Computed values

AlCuF2Cl2 (P4mm)
functional: HSE06
theoretical smallest direct gap: 2.436 eV

MoWS2Se2 (P-6m2)
functional: PBEsol
theoretical smallest direct gap: 0.703 eV
lab value: MoWS2Se2 (alloy, P63/mmc): optical gap 1.74 eV (nanostructure, UV-Vis absorbance)

SnZrSr2O6 (P4/mmm)
functional: r2SCAN
theoretical smallest direct gap: 4.008 eV

fluorite CdF2, uniaxial [110] strain of -4.5%
functional: HSE06@PBE
theoretical smallest direct gap: 5.509 eV
lab value: unstrained CdF2 (Fm-3m): smallest direct gap 8.7 eV

O3-CoNaO2, uniaxial [1-100] strain of +3%
functional: TASK
remark: doubtful: the result may have an error that comes from the set-up or the analysis
theoretical smallest direct gap: 1.846 eV

tetragonal ZrO2, under +2.25% shear between [110] and [001]
functional: HSE06@PBE
theoretical smallest direct gap: 6.210 eV
lab value: ZrO2 (tetragonal, P42/nmc): smallest direct gap 5.87 eV (film, nanostructure, 5 nm layers in Al2O3 nanolaminate, Al2O3 absorption subtracted, optical transmission and reflection)

cubic CsPbBr3 (Pm-3m), +1.5% shear strain between [110] and [001]
functional: HSE06@PBE
theoretical smallest direct gap: 1.964 eV

La2O2Te (I4/mmm), +2% biaxial strain in the (001) plane
functional: GW (G0W0@PBEsol)
theoretical smallest direct gap: 3.553 eV

GeBi2Te4, two-dimensional structure, both in-plane lattice constants changed by +2%
functional: PBEsol
theoretical smallest direct gap: 0.511 eV

W2ZnMgO8 (P2), uniaxial strain ∥ [001]: +2.4%, transverse dimensions constant
functional: HSE06@PBE
theoretical smallest direct gap: 4.991 eV

HfSnZr2O6Se2 (Fmm2)
functional: PBEsol
theoretical smallest direct gap: 1.586 eV

Al2YInN4 (Pm)
functional: PBE0@PBE
theoretical smallest direct gap: 3.335 eV